Calculated properties

AlZn3 (R-3m, #166), under biaxial strain of -3% in the (0001) plane by r2SCAN meta-GGA => volume 14.8 Å³ per atom
bct elemental silicon (I4/mmm, #139), at 2 GPa by DFT (PBEsol) => volume 20.7 Å³ per atom; vs experiment: Si (Fd-3m) at ambient pressure: volume = 20.02 Å³/atom (300 K, diffraction)